Simulation summary

Compound	Space group	System	Theory	Remark	Result	expt.
Na2Li	No. 140	-	GGA-PBEsol	-	c-axis resistivity scaling figure of merit (ρ0λ) 12.77 10⁻¹⁶ Ω m²	-
ordered Mg0.5Zn0.5Se	No. 160	-	GGA-PBEsol	-	mean atomic volume 24.2 Å³/atom	-
ordered Ga0.5Al0.5N	No. 156	-	HSE06@PBE	-	computed energy band gap 4.22 eV	-
zircon-type lutetium vanadate	-	-	GGA-PBEsol	without LO-TO splitting	maximum zone-center phonon frequency (no LO-TO splitting) 906 cm^-1	highest zone-centre phonon = 899 cm⁻¹ (Raman)
Mo (molybdenum)	-	-	GGA-PBEsol	-	electron-phonon coupling constant λ 0.431; average distance an electron travels between collisions at 300 K 12.70 nm	electron–phonon coupling constant = 0.41 (bcc, by McMillan's formula, Coulomb pseudopotential taken as 0.13)
L12 Pd3Pb	-	-	rev-vdW-DF2	-	c44 56.74 GPa; Hill-averaged Poisson ratio 0.343; vL (polycrystal) 3.907 km/s; polycrystalline transverse sound velocity 1.910 km/s; Debye temperature (elastic) 246.5 K	-
B1 lithium chloride	-	-	GGA-PBEsol	-	mean atomic volume 16.2 Å³/atom	volume = 17.00 Å³/atom (diffraction)
NaCl-type lanthanum monophosphide	-	-	LDA	-	computed energy band gap 0.00 eV	-
hexagonal close-packed titanium	-	under an applied pressure of 9 GPa	PET-MAD-S 1.6 (machine-learned potential)	without LO-TO splitting	maximum zone-center phonon frequency (no LO-TO splitting) 248 cm^-1	-
SrAs	P-62m	-	PET-OMAD-S (machine-learned potential)	without LO-TO splitting	maximum zone-center phonon frequency (no LO-TO splitting) 224 cm^-1	-
GaAs (gallium monoarsenide)	-	+1.5% (001) biaxial strain	GGA-PBEsol	-	vL (polycrystal) 4.816 km/s; polycrystalline transverse sound velocity 2.843 km/s; Debye temperature (elastic) 329.5 K	unstrained GaAs (F-43m): longitudinal speed of sound = 5.09 km/s (298 K), transverse speed of sound = 3.35 km/s (single crystal, 300 K, piezoelectrically active shear mode); unstrained GaAs (zincblende, F-43m): Debye temperature = 340 K
SrMgSi	No. 187	-	GGA-PBEsol	without LO-TO splitting	maximum zone-center phonon frequency (no LO-TO splitting) 338 cm^-1	-
coloradoite (mercury(II) telluride)	-	under an applied pressure of 6 GPa	PET-OMAD-S+D3(BJ) (machine-learned potential)	-	mean atomic volume 30.2 Å³/atom	HgTe (F-43m) at ambient pressure: volume = 33.85 Å³/atom (diffraction)
B2AlP2Sb	No. 156	-	LDA	without LO-TO splitting	maximum zone-center phonon frequency (no LO-TO splitting) 720 cm^-1	-
cubic cadmium(II) selenide	No. 216	-1.6% (001) biaxial strain	vdW-DF-cx	-	mean atomic volume 28.3 Å³/atom	unstrained CdSe (P63mc): volume = 28.05 Å³/atom (diffraction)
GaBAs2	No. 115	+1.2% (001) biaxial strain	GGA-PBEsol	-	B0 91 GPa	-
Sn4Sb3As	Pm-3m	-	PET-OMAD-S (machine-learned potential)	-	mean atomic volume 27.0 Å³/atom	-
Ca3NSb	No. 221	-	GGA-PBEsol	-	mean atomic volume 22.3 Å³/atom	volume = 22.87 Å³/atom (diffraction)
CsCl-type IrAl	-	under an applied pressure of 8 GPa	r²SCAN	-	room-temperature resistivity 3.0 uOhm cm	-
rock-salt lithium iodide	-	-	GW (G0W0 from PBEsol)	-	computed minimum direct band gap 6.180 eV	band gap = 6.1 eV (rock salt, mostly low-temperature values)
ordered In0.5Ga0.5N	No. 115	[001] axis strained uniaxially by -1.2%	GGA-PBEsol	-	mean atomic volume 13.2 Å³/atom	-
Cs3RbI4	Pm-3m	-	PET-OMAD-S (machine-learned potential)	-	Hill shear modulus 4.00 GPa; polycrystalline Young's modulus (Hill) 10.51 GPa; highest phonon frequency at q = 0 for the cell used in the calculation 65.51 cm^-1; alloy formation enthalpy from the Fm-3m parent compounds RbI and CsI 4.889 meV atom⁻¹; Hill-averaged Poisson ratio 0.313; vL (polycrystal) 1.963 km/s	-
ZrSiC2	No. 156	-	GGA-PBE	doubtful	conduction-band effective mass 0.23 m_e	-
D019 Ti3Ga	-	-	GGA-PBEsol	-	mass density 5.652 g cm⁻³; average nearest-neighbour interatomic distance 2.760 Å; a-axis length 5.616 Å; cell parameter along the c axis 4.590 Å; mean interatomic distance between gallium and its 12 nearest neighbouring atoms 2.799 Å	a = 5.75, c = 4.636 Å (α2, D0_19)